Computed values

* HfTaSn2S8 (space group C2/m), Ge incorporated on the Sn sublattice (Ge(Sn)), 1/4 substitution: rev-vdW-DF2 mean density of states in a window of roughly ±0.4 eV centred on E_F 0.236 states/eV per atom
* Y2ScInN4 (space group Pmm2), neutral In self-interstitial (In(i)), 32-atom supercell, elemental reference states: LDA (remark: doubtful: it includes the strain energy of another functional's geometry) defect formation enthalpy ΔH_f 7.14 eV
* CdO (space group Fm-3m): MACE-MPA-0 (machine-learned potential) (remark: doubtful: it includes the strain energy of another functional's geometry) E_form -1.15 eV atom⁻¹ [measured: formation enthalpy -258.2 kJ/mol, or -1.338 eV/atom (monteponite)]
* Pt5Al (space group Cmmm): BEEF-vdW calculated band-gap energy 0.00 eV
* IrPt3 (space group Pm-3m): r2SCAN lattice parameter along the a axis 3.915 Å
* ZrS2 (space group R-3m), nanosheet, 2-layer: r2SCAN+D3(BJ) ionisation energy 6.77 eV [measured: ZrS2 (P-3m1): ionisation energy 6.9 eV (single crystal, (001) face, photoemission threshold)]
* PtNi2Cu3 (space group Cm), (010) surface, 5.2 Å film: r2SCAN calculated band-gap energy 0.00 eV
* Sr2CeIrO6(010) slab (space group P21/c), 11.7 Å thick layer: PBEsol mean density of states in a window of roughly ±0.2 eV centred on E_F 0.414 states/eV per atom, near-E_F spin polarization -43.75 %, maximum site-projected spin moment 0.416 μB
* TaVGe (space group P4/nmm), neutral antisite Ge on the vanadium sublattice (Ge(V)), cell size N_atoms = 24: r2SCAN mean density of states in a window of roughly ±0.4 eV centred on E_F 0.519 states/eV per atom
* Cd2SnO4(010) slab (space group C2/m), 8.2 Å thick layer: mBEEF (remark: doubtful: it includes the strain energy of another functional's geometry) surface energy per unit area 0.90 J/m²
* thortveitite-type Sc2Ge2O7 (space group C2/m), Ag substituting for Ge, 1 in 6: r2SCAN substitutional energy 7.58 eV
* SrCaCr2O8 (space group I-4m2), neutral O vacancy (site 2 of 2), 36-atom cell: optPBE-vdW M_tot per cell 2.001 μB, maximum site-projected spin moment 1.640 μB
* Mo2VReS8 (space group Cm), N substituting for S (site 6 of 8), 1 in 16: rVV10 substitutional energy 0.90 eV
* KDP-type H6AsNO4, Sn incorporated on the As sublattice (Sn(As)), 1/4 substitution: r2SCAN+D3(BJ) M_tot per cell 1 μB
* MgZnS2 (space group P-4m2), In incorporated on the Mg sublattice (In(Mg)), 1/8 substitution: LDA M_tot per cell 0.921 μB, maximum site-projected spin moment 0.163 μB
* GeSi10C (space group P3m1), Ga incorporated on the Si sublattice (Ga(Si)) (site 2 of 10), 1/40 substitution: PBEsol (remark: doubtful: the moment doesn't fit the electron count, so bands are partly filled on this k-mesh) M_tot per cell 0.728 μB, maximum site-projected spin moment 0.045 μB
* YIrBi (space group P-62m), (10-10) surface, 6.6 Å film: vdW-DF-cx (remark: doubtful: it includes the strain energy of another functional's geometry) surface energy per unit area 1.40 J/m²
* Sn7Ge2Si7 (space group P2), Ga incorporated on the Sn sublattice (Ga(Sn)) (site 4 of 5), 1/14 substitution: HSE06 substitutional energy 0.20 eV
* K2HOBr (space group P21/m): SG4 calculated band-gap energy 3.64 eV
* Pt7Ni4 (space group P-1), (100) surface, 13.6 Å film: PBEsol mean density of states in a window of roughly ±0.2 eV centred on E_F 1.626 states/eV per atom, near-E_F spin polarization -41.57 %, maximum site-projected spin moment 0.843 μB
* HfPdTe4 (space group P-3m1), I incorporated on the Te sublattice (I(Te)) (next to 3 Pd), 1/16 substitution: r2SCAN+rVV10 lattice parameter along the a axis 3.988 Å, c 12.51 Å, average nearest-neighbor distance at the 3-coordinate dopant site 2.840 Å, change in average atomic volume 1.920 %
* Y6Si2SbTe3 (space group P-1), neutral antisite Sb on the Te sublattice (Sb(Te)) (site 1 of 2), 36-atom supercell, elemental reference states: r2SCAN defect formation enthalpy ΔH_f 0.67 eV
* Cd2Si2AsP3 (space group C2): r2SCAN mean atomic volume 21.9 Å³/atom
* Sr2RhAuN (space group P4/mmm), As incorporated on the N sublattice (As(N)), 1/6 substitution: LDA mean density of states in a window of roughly ±0.4 eV centred on E_F 0.392 states/eV per atom
* Sr3Mg3Sn2O (space group P1): SevenNet-l3i5 (machine-learned potential) VRH shear modulus G 13.88 GPa, Young's modulus (Voigt–Reuss–Hill average) 35.17 GPa, maximum phonon frequency at Γ (simulation cell) 564.3 cm⁻¹, enthalpy of mixing ΔH_mix from the P-3m1 end members Sr6Sn2O and Mg6Sn2O -46.47 meV per atom, ν_VRH 0.267, longitudinal wave velocity of the polycrystalline aggregate 3.299 km s⁻¹
* In2Ga13Al9N15P9 (space group P31m), two solute atoms near each other: r2SCAN mean density of states in a window of roughly ±0.4 eV centred on E_F 0.067 states/eV per atom
* imiterite (Ag2HgS2) (space group P21/c), (010) face, 15.7 Å thick layer: HSE06 calculated band-gap energy 1.58 eV
* CdGeN2 (space group Pna21): PET-OMat-S (machine-learned potential) E_form -0.02 eV atom⁻¹
* Sc2Pd4ZnIn (space group R-3m), Ta incorporated on the Sc sublattice (Ta(Sc)), 1/8 substitution: r2SCAN+SOC (remark: doubtful: it includes the strain energy of another functional's geometry) substitutional energy 1.93 eV
* Pb5SnS6 (space group C2/m): HSE06 calculated widest DOS gap near the Fermi level E_F 0.620 eV, calculated HOMO-LUMO gap 0.620 eV
* Mn2Fe5Co (space group P-6m2): MEAM (force field) bulk modulus B_0 170 GPa
* RbKC2(010) slab (space group Pnma), 8.6 Å thick layer: PBEsol surface energy per unit area 0.27 J/m²